Calculated properties

With DFT-r2SCAN, we obtain for VMn2Fe (F-43m, no. 216) a V local moment of -2.11 μ_B and a Fe local moment of 2.81 μ_B. With DFT-r2SCAN, we obtain for Na3In3RhO8 (R-3m) a Rh local moment of 0.59 μ_B. With DFT-r2SCAN, we obtain for Na2CoMn2S6 (C2/m, no. 12) a Co local moment of 0.08 μ_B and a Mn local moment of 3.42 μ_B. Calculations on RbMnNpS4 (P2_1/m, no. 11) with r²SCAN+rVV10 yield a Mn local moment of 3.20 μ_B and a Np local moment of 3.29 μ_B. Calculations on Ni2CrTi3(PO4)6 (R3, no. 146) with r²SCAN+U yield a Cr local moment of -2.40 μ_B. Calculations on Y2Co3Ge (P63/mmc) with DFT-r2SCAN yield an Y local moment of -0.27 μ_B and a Co local moment of 1.67 μ_B. Calculations on Tl2NiBr5 (I4mm, no. 107) with r²SCAN+U+rVV10 yield a Ni local moment of 1.29 μ_B. With DFT-r2SCAN, we obtain for NpMn2 (Fd-3m, no. 227) a Np local moment of -4.05 μ_B and a Mn local moment of 3.32 μ_B. Experiment gives it an ordered moment of 0.3 μB (powder, for Np, 5 K, polarized neutron diffraction at 60 kOe) and an ordered moment of 0.2 μB (cubic Laves phase (MgCu2 type), for Mn, neutron diffraction or Mössbauer).